Q: What does rev-vdW-DF2 give for AlN [P6<sub>3</sub>/mmc, hexagonal] (P = 2 GPa)?
A: The volume is 14.3 Å³/atom.
When AlN (P63mc) at ambient pressure is measured, the volume is 10.43 Å³/atom (diffraction).

Task: estimate the r2SCAN result for NaAsNBr [R3m, rhombohedral].
Answer: volume 17.2 Å³/atom

Q: What does PET-OMAD-S+D3(BJ) (machine-learned potential) give for InSbSeTe2 [P21/m]?
A: The volume is 27.3 Å³/atom.

Q: What does SevenNet-0 (machine-learned potential) give for BaSrZrNbO6 [P4mm]?
A: The volume is 14.6 Å³/atom.